Computed values

Q: What does PET-OMAD-S (machine-learned potential) give for SnGa4Sb2S in I-42m (remark: without LO-TO splitting)?
A: The top zone-centre optical mode is 245 cm^-1.

Q: What does GGA-PBEsol give for PdSrO3 in P6_322 (remark: without LO-TO splitting)?
A: The top zone-centre optical mode is 610 cm^-1.

Q: What does r²SCAN give for Zn6S5Se in Pmm2 (remark: without LO-TO splitting)?
A: The top zone-centre optical mode is 338 cm^-1.

Q: What does r²SCAN give for MgCa2PAs in Cmc2_1 (+0.8% biaxial strain in the (010) plane) (remark: without LO-TO splitting)?
A: The top zone-centre optical mode is 346 cm^-1.

Q: What does r²SCAN give for GaGePb in R-3m (remark: without LO-TO splitting)?
A: The top zone-centre optical mode is 260 cm^-1.

Q: What does GGA-PBEsol give for Ir2BaSb2 in I4/mmm (remark: without LO-TO splitting)?
A: The top zone-centre optical mode is 203 cm^-1.

Task: estimate the HSE12s result for TaFe2In in Fm-3m (remark: without LO-TO splitting).
Answer: top zone-centre optical mode 295 cm^-1

Q: What does PET-OMAD-S (machine-learned potential) give for ScKTe2 in P-3m1 (remark: without LO-TO splitting)?
A: The top zone-centre optical mode is 243 cm^-1.

Q: What does GGA-PBEsol give for Co2Fe3 in C2/m (+2.4% biaxial strain in the (001) plane, other dimensions held) (remark: without LO-TO splitting)?
A: The top zone-centre optical mode is 272 cm^-1.

Task: estimate the HSE result for NiV2Si2 in Immm (on the lattice of Nb2NiSi2) (remark: without LO-TO splitting).
Answer: top zone-centre optical mode 473 cm^-1

Task: estimate the HSE result for Au4ScZr3 in I4mm (remark: without LO-TO splitting).
Answer: top zone-centre optical mode 236 cm^-1

Q: What does GGA-PBEsol give for Ni3Sb in I4/mmm (remark: without LO-TO splitting)?
A: The top zone-centre optical mode is 256 cm^-1.

Task: estimate the r2SCAN+D3(BJ) result for ordered Sr0.25Ca0.75S in P4/mmm (+1.5% uniaxial strain along [110], other dimensions held) (remark: without LO-TO splitting).
Answer: top zone-centre optical mode 297 cm^-1

Task: estimate the PET-MAD-S 1.6+D3(BJ) (machine-learned potential) result for In5AsSb4 in Cm (remark: without LO-TO splitting).
Answer: top zone-centre optical mode 208 cm^-1

Q: What does GGA-PBEsol give for ordered Sn0.5Ge2.5C in R3m (-1.5% biaxial strain in the (0001) plane) (remark: without LO-TO splitting)?
A: The top zone-centre optical mode is 870 cm^-1.

Q: What does r²SCAN give for MgZnSe2 in Pmma (remark: without LO-TO splitting)?
A: The top zone-centre optical mode is 320 cm^-1.

Task: estimate the PET-OMat-S (machine-learned potential) result for ordered Cd0.25Zn0.25Hg0.5S0.25Te0.75 in Amm2 (-2.4% biaxial strain in the (001) plane) (remark: without LO-TO splitting).
Answer: top zone-centre optical mode 220 cm^-1

Q: What does r²SCAN give for hexagonal La2O3 in P-3m1 (+3.6% shear strain between [1-100] and [0001]) (remark: without LO-TO splitting)?
A: The top zone-centre optical mode is 444 cm^-1.
When unstrained La2O3 (P-3m1) is measured, the highest zone-centre phonon is 408 cm⁻¹ (single crystal, Raman spectroscopy).

Task: estimate the DFT-LDA result for SrLiP in P-6m2 (-2.4% biaxial strain in the (11-20) plane) (remark: without LO-TO splitting).
Answer: top zone-centre optical mode 476 cm^-1

Task: estimate the GGA-PBEsol result for PdNa3 in I4/mmm (remark: without LO-TO splitting).
Answer: top zone-centre optical mode 174 cm^-1

Task: estimate the PET-OMAD-S (machine-learned potential) result for AuMo2C in R3m (remark: without LO-TO splitting).
Answer: top zone-centre optical mode 657 cm^-1

Q: What does r²SCAN give for α-Ga4GeO8 (remark: without LO-TO splitting)?
A: The top zone-centre optical mode is 821 cm^-1.

Task: estimate the SevenNet-l3i5 (machine-learned potential) result for Hg6Se2Te3S in C2 (remark: doubtful: it relaxed to a cell whose proportions differ from the given one's by over 8%; without LO-TO splitting).
Answer: top zone-centre optical mode 295 cm^-1

Q: What does PET-OMat-S (machine-learned potential) give for Mo9W2Nb in Immm (-1.5% biaxial strain in the (010) plane) (remark: without LO-TO splitting)?
A: The top zone-centre optical mode is 267 cm^-1.

Task: estimate the PET-OMat-S (machine-learned potential) result for AlNb2TiC2 in P3m1 (remark: without LO-TO splitting).
Answer: top zone-centre optical mode 638 cm^-1

Task: estimate the GGA-PBEsol result for YCrF6 in R-3 (on the lattice of BiCrF6) (remark: without LO-TO splitting).
Answer: top zone-centre optical mode 618 cm^-1

Task: estimate the SevenNet-0 (machine-learned potential) result for Ti3VSi2Ge2 in Pm (remark: without LO-TO splitting).
Answer: top zone-centre optical mode 346 cm^-1

Task: estimate the PET-OMat-S+D3(BJ) (machine-learned potential) result for NiZrHfS4 in Cm (remark: without LO-TO splitting).
Answer: top zone-centre optical mode 394 cm^-1

Q: What does DFT-LDA give for C54 TiGe2 in Fddd (-1.5% uniaxial strain along [001]) (remark: without LO-TO splitting)?
A: The top zone-centre optical mode is 341 cm^-1.

Task: estimate the PET-MAD-S 1.6 (machine-learned potential) result for InGa2P2As in I-4m2 (at 0.5 GPa) (remark: without LO-TO splitting).
Answer: top zone-centre optical mode 346 cm^-1

Q: What does r2SCAN+D3(BJ) give for 4Hb-TaS2 (-1.5% biaxial strain in the (11-20) plane) (remark: without LO-TO splitting)?
A: The top zone-centre optical mode is 404 cm^-1.
Experiment gives unstrained TaS2 (2H, P63/mmc) a highest zone-centre phonon of 400 cm⁻¹ (Raman spectroscopy).

Q: What does PET-OMat-S (machine-learned potential) give for VCoGe in F-43m (remark: without LO-TO splitting)?
A: The top zone-centre optical mode is 282 cm^-1.